Calculated properties

hcp Lu
functional: RPBE
spin moment of Lu: 0.00 μB

LuCo3 in R-3m
functional: rVV10
spin moment of Lu: 0.16 μB
spin moment of Co: 1.51 μB

C15 LuFe₂ in Fd-3m
functional: optB88-vdW
spin moment of Lu: 0.23 μB
spin moment of Fe: 1.72 μB
experiment: ordered moment 1.69 μB (polycrystal, for Fe, 4.2 K, 57Fe spin-echo NMR)